[PW91] tetragonal lanthanum dicarbide (I4/mmm): theoretical energy band gap = 0.00 eV [lab value: band gap 0 eV (a metal, no gap)]
[GW (G₀W₀@LDA)] zincblende zinc sulfide, -2.4% (001) biaxial strain: theoretical energy band gap = 3.40 eV [lab value: unstrained ZnS (F-43m): band gap 3.7 eV (295 K, optical transmission)]
[DFT (LDA)] wurtzite ZnO (P63mc): theoretical energy band gap = 0.79 eV [lab value: band gap 3.37 eV (300 K)]
[rev-vdW-DF2] Cd2Sc2InGaO8 (C2/m), -3% (010) biaxial strain: theoretical energy band gap = 1.69 eV
[hybrid DFT (HSE06)] AlB3N4 (P-6m2): theoretical energy band gap = 4.80 eV
[DFT (PBEsol)] Mo3SiC4 (P-43m), lattice parameters set to Sn3SiC4 values: theoretical energy band gap = 0.00 eV
[DFT (PBE)] YScInN3 (P3m1), -3% (0001) biaxial strain: theoretical energy band gap = 0.91 eV
[rSCAN] TiRuSb (F-43m), lattice parameters set to TiNiSb values: theoretical energy band gap = 0.00 eV
[DFT (PBEsol)] ordered Sc0.5In0.5N (P4/mmm): theoretical energy band gap = 0.56 eV
[revTPSS] CuAu-ordered InGaP2 (P-4m2), on the lattice of InAlP2: theoretical energy band gap = 1.01 eV [lab value: unstrained InGaP2 (phase not stated): band gap 1.8 eV]
[GW (G₀W₀@PBE)] smithsonite (zinc carbonate): theoretical energy band gap = 6.18 eV
[DFT (PBE)] Na2TaNbO6 (Pm): theoretical energy band gap = 2.12 eV